{"formula": "Pd2CuIn", "sg": "I4/mmm", "xc": "PBEsol", "lowest optical phonon at the zone centre (negative if imaginary) [cm⁻¹]": 124.0, "resistivity from phonons at 300 K (in the basal plane) [μΩ cm]": 4.481, "resistivity from phonons at 300 K (along c) [μΩ cm]": 2.338, "electron-phonon coupling constant λ": 0.137, "electrons' mean free path at 300 K [nm]": 33.55}
{"formula": "Hf2 In1 V1", "sg": "No. 123", "xc": "PBEsol", "formation energy [eV per atom]": -0.09}
{"formula": "HfTa2V3N6", "sg": "P-6m2", "xc": "PET-OMat-S (machine-learned potential)", "bulk modulus [GPa]": 300}
{"formula": "Ga2 Ru1", "sg": "No. 123", "xc": "r²SCAN", "density [g/cm³]": 7.967, "mean distance to the nearest neighbour [Å]": 2.535, "lattice constant a [Å]": 4.196, "lattice constant c [Å]": 2.847, "mean distance from the Ga site to its 15 nearest neighbours [Å]": 3.218}
{"formula": "Cr2 Nb1 Ta3", "sg": "No. 123", "xc": "r2SCAN+rVV10", "formation energy [eV per atom]": 0.08}
{"formula": "Ca4 Ir1 N4 Rh2 Ru1", "sg": "No. 69", "xc": "HSE03+SOC", "calculated band gap [eV]": 0.00}
{"formula": "Bi1 Cu2 Li1 S4", "sg": "No. 121", "case": "+0.75% biaxial strain in the (001) plane", "xc": "r2SCAN+SOC", "volume [Å³ per atom]": 21.0}
{"formula": "Bi1 Na1 O6 Sc2", "sg": "No. 146", "xc": "r2SCAN+D3(BJ)-ATM", "remark": "without LO-TO splitting", "highest zone-center phonon [cm⁻¹]": 662}
{"formula": "cubic TiAl3", "xc": "HSEsol", "density of states within about 0.2 eV of the Fermi level [states/eV per atom]": 0.484, "mean Fermi velocity [10⁵ m/s]": 5.910}
{"formula": "Bi1 In1", "sg": "No. 129", "case": "+2.25% shear strain between [100] and [001]", "xc": "optB88-vdW", "mean Fermi velocity [10⁵ m/s]": 5.677, "energy relative to the unstrained cell [meV/atom]": 1.123, "shear stress [GPa]": 0.482}
{"formula": "Co1 Ga1 Hf1 Ru1", "sg": "No. 216", "xc": "MACE-MPA-0 (machine-learned potential)", "longitudinal speed of sound in a polycrystal [km/s]": 5.103, "transverse speed of sound in a polycrystal [km/s]": 2.672, "elastic Debye temperature [K]": 364.1}
{"formula": "Al5 As1 Ga1 P5", "sg": "No. 8", "case": "at 1 GPa", "xc": "mBJ", "calculated smallest direct gap [eV]": 2.551}
{"formula": "Po3 S1 Sr4", "sg": "No. 221", "xc": "r²SCAN", "volume [Å³ per atom]": 37.4}
{"formula": "Sn2Si3", "sg": "Imm2", "case": "at 3 GPa", "xc": "PBEsol", "volume [Å³ per atom]": 24.3}
{"formula": "Ag1 Cu1 Pt1", "sg": "No. 129", "xc": "r²SCAN", "formation energy [eV per atom]": -0.08}
{"formula": "Ge1 K1 Sb1", "sg": "No. 186", "xc": "HSEsol", "calculated smallest direct gap [eV]": 0.708}
{"formula": "Ca3 O6 W1", "sg": "No. 12", "case": "-1.5% uniaxial strain along [100]", "measured": "unstrained Ca3 O6 W1 (P21/c): volume 12.91 Å³/atom (diffraction)", "xc": "PBEsol", "volume [Å³ per atom]": 12.8}
{"formula": "B3As2Sb", "sg": "Imm2", "xc": "PBEsol", "lowest optical phonon at the zone centre (negative if imaginary) [cm⁻¹]": 140.5, "mean lattice thermal conductivity at 300 K [W/(m K)]": 265.4, "mean lattice thermal conductivity at 300 K with a single isotope of each element [W/(m K)]": 320.4}
{"formula": "Nb1 Ta2 W2", "sg": "No. 107", "xc": "HSE06", "calculated band gap [eV]": 0.00}
{"formula": "Ag1 In2 Zn1", "sg": "No. 99", "xc": "PBEsol", "remark": "doubtful: the cell is unstable against strain in DFT", "elastic constant C11 [GPa]": 81.31, "elastic constant C12 [GPa]": 44.49, "elastic constant C13 [GPa]": 46.64, "elastic constant C33 [GPa]": 87.21, "elastic constant C44 [GPa]": -16.35}
{"formula": "SnO", "sg": "Pmn21", "case": "+1.2% shear strain between [100] and [001]", "xc": "rev-vdW-DF2", "remark": "doubtful: it relaxed to a cell whose proportions differ from the given one's by over 8%", "lowest optical phonon at the zone centre (negative if imaginary) [cm⁻¹]": 87.12}
{"formula": "Cd1 S2 Se2 Zn3", "sg": "No. 38", "xc": "PET-OMat-S (machine-learned potential)", "formation energy [eV per atom]": -0.71}
{"formula": "Al1 O6 Sr2 V1", "sg": "No. 225", "xc": "PET-MAD-S 1.6 (machine-learned potential)", "volume [Å³ per atom]": 10.9}
{"formula": "CH2P4", "sg": "P1", "xc": "rVV10", "bulk modulus [GPa]": 10}
{"formula": "Al2 N6 Sc3 Y1", "sg": "No. 164", "xc": "r²SCAN", "elastic Debye temperature [K]": 820.3}
{"formula": "B2 Ba1 S5 Sr1", "sg": "No. 1", "xc": "PBEsol", "volume [Å³ per atom]": 25.9}
{"formula": "F6 Fe1 K1", "sg": "No. 166", "xc": "B3LYP", "bulk modulus [GPa]": 15}
{"formula": "Au2BrI", "sg": "P-421m", "case": "-0.5% uniaxial strain along [110]", "xc": "r2SCAN+D3(BJ)", "remark": "without LO-TO splitting", "highest zone-center phonon [cm⁻¹]": 227}
{"formula": "TiCuAl2", "sg": "P4/mmm", "xc": "HSE06", "elastic constant C13 [GPa]": 84.00, "elastic constant C33 [GPa]": 188.4, "elastic constant C44 [GPa]": 99.16, "Poisson's ratio (Hill average)": 0.234, "longitudinal speed of sound in a polycrystal [km/s]": 6.937, "transverse speed of sound in a polycrystal [km/s]": 4.086}
{"formula": "1T-HfSe2", "sg": "P-3m1", "case": "+1.6% uniaxial strain along [1-100]", "measured": "unstrained HfSe2 (P-3m1): a = 3.742, c = 6.16 Å, density 7.46 g/cm³", "xc": "HSE06+D3", "lattice constant a [Å]": 3.779, "lattice constant c [Å]": 6.316, "density [g/cm³]": 7.219, "mean distance to the nearest neighbour [Å]": 2.661, "shortest distance from Se to its first shell of neighbours [Å]": 2.661, "longest distance from Se to its first shell of neighbours [Å]": 2.675}
{"formula": "Ba2SeH2", "sg": "P-3m1", "case": "at 8 GPa", "xc": "r²SCAN", "static dielectric constant": 8.7}
{"formula": "MgYAu2Cd2", "sg": "P-3m1", "xc": "LDA+SOC", "calculated band gap [eV]": 0.00}